{"compound": "hcp rhenium", "space_group": "P6_3/mmc", "method": "DFT-PBE", "remark": "without LO-TO splitting", "top zone-centre optical mode [1/cm]": 114}
{"compound": "TiWCo3Al3", "space_group": "R-3m", "method": "MACE-MPA-0 (machine-learned potential)", "remark": "without LO-TO splitting", "top zone-centre optical mode [1/cm]": 394}
{"compound": "carbon", "space_group": "Fd-3m", "method": "DFT-PBEsol", "remark": "without LO-TO splitting", "top zone-centre optical mode [1/cm]": 1307, "experiment": "highest zone-centre phonon = 1332.3 cm⁻¹ (diamond, Raman)"}
{"compound": "LiZn2 intermetallic", "space_group": "P6/mmm", "method": "PBE+D3(BJ)", "remark": "without LO-TO splitting", "top zone-centre optical mode [1/cm]": 320}
{"compound": "MnFe2CoPt8 intermetallic", "space_group": "Pmm2", "method": "MACE-MPA-0 (machine-learned potential)", "remark": "without LO-TO splitting", "top zone-centre optical mode [1/cm]": 202}
{"compound": "beta-CoGa", "method": "PET-OMat-S (machine-learned potential)", "remark": "without LO-TO splitting", "top zone-centre optical mode [1/cm]": 227}
{"compound": "barium titanium oxide", "space_group": "Amm2", "system": "+2.4% biaxial strain in the (100) plane", "method": "DFT-PBE", "remark": "without LO-TO splitting", "top zone-centre optical mode [1/cm]": 590, "experiment": "unstrained BaTiO3 (Amm2): highest zone-centre phonon = 532 cm⁻¹ (Raman scattering)"}
{"compound": "Al2PSb", "space_group": "R3m", "method": "SevenNet-l3i5+D3(BJ) (machine-learned potential)", "remark": "without LO-TO splitting", "top zone-centre optical mode [1/cm]": 395}
{"compound": "Cd2SeTe", "space_group": "P3m1", "system": "-1.6% biaxial strain in the (0001) plane", "method": "PBE+D3", "remark": "without LO-TO splitting", "top zone-centre optical mode [1/cm]": 180}
{"compound": "lanthanum yttrium aluminum oxide La2YAlO6", "space_group": "Fm-3m", "method": "MACE-MPA-0 (machine-learned potential)", "remark": "without LO-TO splitting", "top zone-centre optical mode [1/cm]": 785}
{"compound": "Zn2SeTe", "space_group": "P-4m2", "system": "+1% uniaxial strain along [110]", "method": "DFT-PBE", "remark": "without LO-TO splitting", "top zone-centre optical mode [1/cm]": 183}
{"compound": "GeSc2Te4", "space_group": "I-4m2", "method": "PET-OMAD-S (machine-learned potential)", "remark": "without LO-TO splitting", "top zone-centre optical mode [1/cm]": 216}
{"compound": "Pt7Au", "space_group": "Fm-3m", "method": "GFN1-xTB (tight binding)", "remark": "without LO-TO splitting", "top zone-centre optical mode [1/cm]": 160}
{"compound": "Rb2AuMnCl6", "space_group": "P-3m1", "method": "MACE-MPA-0 (machine-learned potential)", "remark": "without LO-TO splitting", "top zone-centre optical mode [1/cm]": 233}
{"compound": "rocksalt lanthanum monophosphide", "space_group": "Fm-3m", "system": "-2.4% biaxial strain in the (001) plane", "method": "PET-OMat-S (machine-learned potential)", "remark": "without LO-TO splitting", "top zone-centre optical mode [1/cm]": 179}
{"compound": "titanium zirconium sulfide TiZrS4", "space_group": "P3m1", "system": "+1.5% uniaxial strain along [11-20]", "method": "PBE+D3(BJ)", "remark": "without LO-TO splitting", "top zone-centre optical mode [1/cm]": 360}